Simulation summary

tetragonal AcOCl (actinium oxychloride) (space group No. 129) | HSE06 | theoretical band gap: 5.87 eV
AgAuIn2Te4 (space group P-42m) | r²SCAN+rVV10 | theoretical band gap: 0.76 eV
hexagonal SbSiI7 (space group No. 173) | HSE06 | theoretical band gap: 2.81 eV
monoclinic CaTaF7 (calcium heptafluorotantalate) (space group No. 11) | HSE06 | theoretical band gap: 6.28 eV
double perovskite CoCa2TeO6 | r2SCAN | theoretical band gap: 1.60 eV
tetragonal CaNaP (space group No. 129) | r2SCAN | theoretical band gap: 1.80 eV
BiZnF6 (space group R-3) | PBEsol | theoretical band gap: 0.00 eV
Ru2P2SeS (space group P21) | HSE06 | theoretical band gap: 2.09 eV
monoclinic MnBe2O3 (space group No. 9) | r²SCAN+U+rVV10 | theoretical band gap: 3.42 eV
NaTaO3 (space group R-3) | an optimally tuned hybrid with spin-orbit coupling | theoretical band gap: 7.33 eV; vs observed: NaTaO3 (Pnma): band gap 3.91 eV
tetragonal PtMn3N (space group No. 129) | r²SCAN+rVV10 | theoretical band gap: 0.00 eV
rhombohedral LuGeCl7 (space group No. 148) | HSEsol | theoretical band gap: 6.05 eV
rhombohedral LZP | r2SCAN | theoretical band gap: 4.92 eV
tetragonal Ga4Pt9Mn6 (space group No. 123) | r2SCAN | theoretical band gap: 0.00 eV
CaAl2Si2-type BaCd2As2 (space group P-3m1) | DD-RSH-CAM with spin-orbit coupling | theoretical band gap: 0.93 eV; vs observed: band gap 0.73 eV (powder, photoluminescence)
half-Heusler SnPtTi | PBE | theoretical band gap: 0.78 eV
PbLuAuSe3 (space group Cmcm) | rev-vdW-DF2 | theoretical band gap: 0.89 eV
rhombohedral Tl4Pd3KCs2 (space group No. 160) | r2SCAN | theoretical band gap: 0.00 eV
monoclinic Mn2NaCl6 (space group No. 12) | r²SCAN+U | theoretical band gap: 0.10 eV
Ni2MnO6 (space group P-31m) | HSE06 | theoretical band gap: 2.38 eV
tetragonal AuLi4Cs (space group No. 140) | r2SCAN | theoretical band gap: 0.00 eV
triclinic Fe3CoO6 (space group No. 2) | HSE06 | theoretical band gap: 2.56 eV
rhombohedral SnP7 (space group No. 148) | an optimally tuned hybrid with spin-orbit coupling | theoretical band gap: 2.43 eV
HfTa2IrGe (space group P4/nmm) | PBE | theoretical band gap: 0.00 eV
CsAg3TiS4 (space group P-43m) | HSE06 | theoretical band gap: 2.41 eV
CaGa2Se4 (space group I-4) | HSE06 | theoretical band gap: 3.07 eV
monoclinic YOHS (space group No. 11) | HSE06 | theoretical band gap: 3.66 eV
hexagonal ordered Ga0.5Al0.5Te (space group No. 186) | HSE06 | theoretical band gap: 1.39 eV
tetragonal ordered Hf0.5Zr0.5O2 (space group No. 115) | r²SCANh | theoretical band gap: 5.77 eV
trigonal ScCu2LuO4 (space group No. 164) | r²SCANh | theoretical band gap: 3.48 eV
sulvanite copper niobium sulfide | r²SCANh | theoretical band gap: 2.50 eV
monoclinic BeMg2P2 (space group No. 14) | HSEsol | theoretical band gap: 1.62 eV